formula & symmetry & case & method & remark & result & observed \\
\hline
CdI2-type SiS$_2$ & - & - & MACE-MPA-0+D3(BJ) (machine-learned potential) & - & volume 18.1 Å³/atom & SiS2 (I-42d): volume = 21.34 Å³/atom (diffraction) \\
V3Nb3Ge2Si & P-62m & spins ferromagnetic & PBEsol & - & formation energy -0.52 eV/atom & - \\
tetragonal NaK$_2$GeOF$_5$ & #107 & - & HSE06 & - & calculated smallest direct gap 5.347 eV; hole mass (harmonic mean over directions) 2.806 m_e & - \\
Ba2Fe2O5 & P4/mmm & spins 90° spiral & r2SCAN & doubtful & energy relative to the parallel start -100.3 meV per Fe atom & - \\
LuLi4 & I4/m & - & PET-OMAD-S (machine-learned potential) & - & volume 21.3 Å³/atom & - \\
Y4CoCuS2 & Amm2 & +3% biaxial strain in the (001) plane & SCAN & - & density of states within about 0.2 eV of the Fermi level 0.632 states/eV per atom & - \\
orthorhombic CuAu$_7$ & #69 & - & PET-OMat-S (machine-learned potential) & - & shear modulus (Hill average) 9.56 GPa; Young's modulus (Hill average) 28.02 GPa; Poisson's ratio (Hill average) 0.465; longitudinal speed of sound in a polycrystal 2.890 km/s; transverse speed of sound in a polycrystal 0.743 km/s; elastic Debye temperature 97.66 K & - \\
Na5HF4 & C2/m & - & PET-OMAD-S+D3(BJ) (machine-learned potential) & - & volume 12.1 Å³/atom & - \\
CoPtNi2 & P4/mmm & - & PBEsol & - & calculated band gap 0.00 eV & - \\
monoclinic Mo$_4$Bi$_3$AlN$_{12}$ & #5 & - & r2SCAN & - & mean electron effective mass 0.99 m_e & - \\
CdZrSi2O7 & C2 & - & PBEsol & - & mean electron effective mass 0.53 m_e & - \\
orthorhombic AgC$_4$N$_3$ & #46 & +0.8% equibiaxial strain in (010) & rev-vdW-DF2 & - & hole mass (harmonic mean over directions) 3.341 m_e; energy relative to the unstrained cell 0.438 meV/atom; mean in-plane stress, positive in tension 0.616 GPa & - \\